PBEsol run on FeSeS [Pmn21] finished: compression modulus = 154 GPa
PET-OMAD-S (machine-learned potential) run on Ca2ZnN2 [I4/mmm] finished: compression modulus = 83 GPa
PBEsol run on RhCuAl2 [P4/mmm] finished: compression modulus = 167 GPa
PBEsol run on bromellite (BeO) finished: compression modulus = 218 GPa; vs expt.: bulk modulus = 228 GPa
PBEsol run on sodium telluride (Na2Te) [Fm-3m], +1.6% strain applied along the [110] axis finished: compression modulus = 20 GPa
PET-OMAD-S (machine-learned potential) run on ordered Hf0.5Ti0.5C [P4/mmm] finished: compression modulus = 248 GPa
PBEsol run on CaCN2 [R-3m] finished: compression modulus = 75 GPa
PBEsol run on zinc-blende ZnO, +2% equibiaxial strain in (111) finished: compression modulus = 132 GPa; vs expt.: unstrained ZnO (wurtzite, P63mc): bulk modulus = 143.58 GPa (single crystal, 293 K, adiabatic, Hill average, ultrasonic pulse)
PBEsol run on rock-salt SrTe finished: compression modulus = 36 GPa; vs expt.: bulk modulus = 40 GPa (powder, high-pressure X-ray diffraction)
MACE-MPA-0 (machine-learned potential) run on Mo-Rh-Co compound MoRhCo2 [P4/mmm] finished: compression modulus = 245 GPa
PBEsol run on cubic AlP, +0.8% strain applied along the [001] axis finished: compression modulus = 86 GPa; vs expt.: unstrained AlP (F-43m): bulk modulus = 95 GPa
PBEsol run on Ag-Al compound AgAl [R-3m] finished: compression modulus = 104 GPa
PBEsol run on ruthenium aluminum silicide (Ru4AlSi3) [Im-3m] finished: compression modulus = 266 GPa
PBEsol run on Sc-Ag compound ScAg2 [I4/mmm] finished: compression modulus = 105 GPa
PBEsol run on titanium niobium nitride (TiNbN2) [P-6m2] finished: compression modulus = 304 GPa
MACE-MPA-0 (machine-learned potential) run on Ta-Pt-Al compound TaPt2Al [P4/mmm] finished: compression modulus = 229 GPa
PBEsol run on defect chalcopyrite CdGa2S4, under an applied pressure of 1.5 GPa finished: compression modulus = 48 GPa
MACE-MPA-0 (machine-learned potential) run on Nb-Co-Al compound NbCo2Al [P4/mmm] finished: compression modulus = 202 GPa
PBEsol run on VGeSi [P4/nmm] finished: compression modulus = 163 GPa
rev-vdW-DF2 run on BN [P-6m2], at 3 GPa finished: compression modulus = 164 GPa; vs expt.: BN (zinc blende, F-43m) at ambient pressure: bulk modulus = 395 GPa (single crystal, 295 K, x-ray diffraction in diamond anvil cell)
PBEsol run on bcc V finished: compression modulus = 197 GPa; vs expt.: bulk modulus = 162 GPa
PBEsol run on InAl2N3 [P3m1] finished: compression modulus = 174 GPa
PBEsol run on tantalum oxide (TaO) [Pm-3m] finished: compression modulus = 286 GPa
PET-OMAD-S (machine-learned potential) run on KNa3Mg4Sb4 [I4mm] finished: compression modulus = 26 GPa
PET-OMat-S (machine-learned potential) run on TiWRuC [P63mc] finished: compression modulus = 243 GPa
PBEsol run on tetragonal TiH2, under an applied pressure of 12 GPa finished: compression modulus = 196 GPa; vs expt.: TiH2 (I4/mmm): bulk modulus = 142 GPa (powder, synchrotron X-ray diffraction to 90 GPa)
PBEsol run on Sc4SbP3 [Pm-3m] finished: compression modulus = 93 GPa
PBEsol run on antifluorite Na2S [Fm-3m] finished: compression modulus = 30 GPa; vs expt.: bulk modulus = 49.4 GPa (antifluorite)
PET-OMat-S (machine-learned potential) run on Ta-Mo compound Ta2Mo3 [R-3m] finished: compression modulus = 230 GPa
PBEsol run on ordered Sc0.5Ga0.5N [R3m] finished: compression modulus = 159 GPa
PBEsol run on cubic AlAs finished: compression modulus = 72 GPa; vs expt.: bulk modulus = 74 GPa (zincblende)
PET-OMAD-S (machine-learned potential) run on α-Mg3Sb2 finished: compression modulus = 45 GPa; vs expt.: bulk modulus = 38 GPa (trigonal CaAl2Si2-type, 300 K, equation of state fit to powder XRD)